DFT-PBEsol gives Pd3Ti2 (space group No. 12) a frequency of the lowest Γ-point optical mode (negative values denote imaginary frequencies) of 121.0 cm-1. DFT-PBEsol gives Al3NiLa (space group No. 107) a frequency of the lowest Γ-point optical mode (negative values denote imaginary frequencies) of 101.6 cm-1, a phonon-induced electrical resistivity parallel to the basal plane at 300 K of 22.90 uOhm cm, a c-axis electron-phonon resistivity at 300 K of 30.06 uOhm cm, an EPC constant λ of 0.412 and an average distance an electron travels between collisions at 300 K of 6.160 nm. hybrid DFT (HSE06) gives Ti2Ge (space group I4/mmm) (remark: doubtful: it includes the strain energy of another functional's geometry) a heat of formation of -0.62 eV/atom. DFT (r2SCAN) gives NiRhHg3Mg (space group No. 12) (under 12 GPa) a longest Ni–neighbour distance in the first coordination sphere of 2.846 Å and a relative change in volume ΔV/V0 of -9.630 %. hybrid DFT (HSE06) predicts that TlCaSbBr2Cl4 (space group No. 5) (ε_[001] = -1.5%, uniaxial) has a calculated band gap of 3.67 eV. DFT (LDA) predicts that Nb4CN3 (space group No. 38) has a density of states within about 0.2 eV of the Fermi energy of 0.378 states/eV per atom. DFT (LDA) predicts that Ni8ReCr (space group No. 83) has a heat of formation of -0.06 eV/atom. hybrid DFT (HSE06) predicts that CuRhTi (space group No. 15) (+3% (010) biaxial strain) has a volume of 14.4 Å3/atom. DFT-PBEsol gives Nb4N5 (space group No. 87) (-0.8% (001) biaxial strain) a volume of 10.9 Å3/atom. In the lab, unstrained Nb4N5 (I4/m) shows a volume of 11.28 Å³/atom (diffraction). DFT (r2SCAN) predicts that CuLuO2 (space group No. 194) (-0.5% (10-10) biaxial strain) has a frequency of the lowest Γ-point optical mode (negative values denote imaginary frequencies) of 27.13 cm-1, an average high-frequency dielectric constant of 4.812 and a n_avg (long-wavelength limit, mean over directions) of 2.194. r2SCAN+SOC predicts that Nb3TaPN3 (space group No. 8) has a density of states within about 0.2 eV of the Fermi energy of 0.046 states/eV per atom. hybrid DFT (HSE06) predicts that GaZn2CsSe4 (space group No. 23) has an effective mass of electrons of 0.27 m_e. SCAN predicts that Sc3NiAu2 (space group P4/mmm) has a density of states within about 0.2 eV of the Fermi energy of 0.606 states/eV per atom. PET-MAD-S 1.6 (machine-learned potential) gives ZnSrSi (space group No. 109) an isotropic shear modulus μ (Hill approximation) of 38.17 GPa, an E_VRH of 92.59 GPa, an elastic tensor component C11 of 94.38 GPa, an elastic tensor component C12 of 33.41 GPa, an elastic tensor component C13 of 24.58 GPa and an elastic tensor component C33 of 132.9 GPa. hybrid DFT (HSE06) predicts that Ag4LiCl5 (space group No. 87) has an effective mass of electrons of 0.32 m_e. DFT (LDA) gives Li2TaNbSe6 (space group R3) (remark: doubtful: it includes the strain energy of another functional's geometry) a heat of formation of -0.77 eV/atom. DFT-PBEsol predicts that HfZrGe2Sb2 (space group Imma) has a volume of 20.4 Å3/atom. hybrid DFT (HSE06) gives epsilon-Ti2N (space group P42/mnm) (+1.5% uniaxial strain along [110]) a density of states within about 0.2 eV of the Fermi energy of 0.351 states/eV per atom, an elastic strain energy of 3.216 meV/atom and a tension-positive uniaxial stress of 5.658 GPa. DFT (r2SCAN) gives Sr2HFCl2 (space group P-4m2) an a-axis lattice constant of 4.120 Å, a cell parameter along the c axis of 6.955 Å, a crystallographic density Dx of 3.744 g/cc and a mean distance to the closest neighbouring atom of 2.691 Å. hybrid DFT (HSE06) gives rutile SnO2 (space group P42/mnm) (+0.75% biaxial strain in the (100) plane) a calculated band gap of 2.71 eV. In experiments on SnO2 (P42/mnm), the band gap is 3.6 eV (n-type). DFT-PBEsol predicts that ZnFe6Ge (space group No. 123) (+1.6% (001) biaxial strain) has a density of states within about 0.2 eV of the Fermi energy of 0.533 states/eV per atom, a degree of spin polarisation around EF of -5.73 %, a maximum local spin moment of 2.447 Bohr magnetons, an elastic strain energy of 1.889 meV/atom and an avg. in-plane stress (+ = tension) of 1.710 GPa. MACE-MPA-0 (machine-learned potential) gives Mg2SiGeAs4 (space group I-4) a frequency of the lowest Γ-point optical mode (negative values denote imaginary frequencies) of 68.61 cm-1. DFT-PBEsol gives Zn2HgCdS4 (space group No. 111) ([110], [001] shear strain component = +5.4%) a frequency of the lowest Γ-point optical mode (negative values denote imaginary frequencies) of 41.28 cm-1. DFT (r2SCAN) gives CrBa2SbO6 (space group No. 225) a bulk modulus of 162 GPa.